First-principles data

HSEsol run on fluorite CaF2 finished: theoretical Eg^dir = 9.328 eV; vs expt.: smallest direct gap = 12.1 eV (far-UV reflectance)
DFT-LDA run on CdO6Sn5 [Pmm2], +1% (001) biaxial strain, out-of-plane dimension fixed (remark: doubtful) finished: DOS near EF (about ±0.4 eV) = 0.123 states/eV per atom
PBE+D3 run on AlAsInP [Pm] (remark: doubtful: it includes the strain energy of another functional's geometry) finished: heat of formation = -0.39 eV/atom
CHGNet 0.3.0 (machine-learned potential) run on In3Mg [Pm-3m] finished: K0 = 26 GPa
GGA-PBEsol run on Sc3AlN4 [P4/mmm] finished: mean atomic volume = 10.5 Å³ per atom
GGA-PBE run on Mg3O4Zn [C2/m], (001) plane strained biaxially by +0.5% finished: strain energy = 0.377 meV per atom, mean in-plane stress σ∥ (positive = tensile) = 1.486 GPa
SevenNet-l3i5 (machine-learned potential) run on MoO9W2 [P-3m1] finished: mean atomic volume = 14.4 Å³ per atom
r²SCAN+rVV10 run on C3GePb4 [R3m] (remark: doubtful: it includes the strain energy of another functional's geometry) finished: heat of formation = 1.23 eV/atom
DFT-LDA run on Ga2TeSe [R3m] (remark: without LO-TO splitting) finished: highest-frequency Γ mode without LO–TO splitting = 294 cm⁻¹
DFT-LDA run on CGeN2O [P21] finished: theoretical Eg^dir = 4.055 eV
rev-vdW-DF2 run on InGaPSb [Pmm2] (remark: without LO-TO splitting) finished: highest-frequency Γ mode without LO–TO splitting = 296 cm⁻¹
GGA-PBEsol run on Ba2TaZrO6 [P4/mmm] finished: heat of formation = -3.22 eV/atom